Calculated properties

intermetallic Ti₃RuZn₄ (space group P4/mmm, no. 123) / MACE-MPA-0 (machine-learned potential) / E_f: -0.26 eV/atom
In4Sb3As (space group P3m1) / MS0 / E_f: -0.14 eV/atom
potassium gold selenide (KAuSe₂) (space group P4/mbm, no. 127) / DFT (PBEsol) (remark: doubtful) / total (electronic + ionic) dielectric constant: 11.3
AsCuSSi (space group R3m, no. 160) / MN12-SX / computed band gap: 1.11 eV
zirconium selenide (ZrSe₃) (space group P2₁/m, no. 11), -3% (001) biaxial strain / rVV10 (remark: without LO-TO splitting) / maximum zone-center phonon frequency (no LO-TO splitting): 267 cm^-1; vs expt.: unstrained ZrSe3 (monoclinic quasi-1D ZrSe3, P21/m): highest zone-centre phonon 300 cm⁻¹ (Raman scattering)
intermetallic Pt₂CuLi (space group Fm-3m, no. 225), at the lattice parameters of Pt₂CuZn / HSE06 hybrid DFT / electronic density of states near the Fermi level (within about 0.2 eV): 0.401 states/eV per atom / mean Fermi velocity ⟨vF⟩: 5.988 10⁵ m/s
intermetallic PtAg₃ (space group Pm-3m, no. 221), ε_[001] = +1%, uniaxial / MACE-MPA-0 (machine-learned potential) / lowest zone-center optical phonon frequency (negative if imaginary): 96.56 cm^-1
CNSi₂Zr₄ (space group P-3m1, no. 164), (0001) biaxial strain, ε∥ = -2.25%, ε⊥ = 0 / MACE-MPA-0 (machine-learned potential) / lowest zone-center optical phonon frequency (negative if imaginary): 85.60 cm^-1
Al2PSb (space group C2/m), on the lattice of Ga2PSb / HSE06 hybrid DFT (remark: without LO-TO splitting) / maximum zone-center phonon frequency (no LO-TO splitting): 303 cm^-1
Ag₂Al₂CdS₈Zn₃ (space group P1, no. 1) / r2SCAN meta-GGA (remark: doubtful) / reciprocal of the direction-averaged inverse hole effective mass: 0.792 m0
Ca₂F₂S (space group P-3m1, no. 164), [0001]–[1-100] shear strain: +1.5% / DFT-LDA / total energy per atom referenced to zero strain: 0.619 meV/atom / σ_shear: 0.827 GPa
Ag₄Au₄S₃Se (space group Cm, no. 8) / r2SCAN meta-GGA / electron band mass: 0.16 m0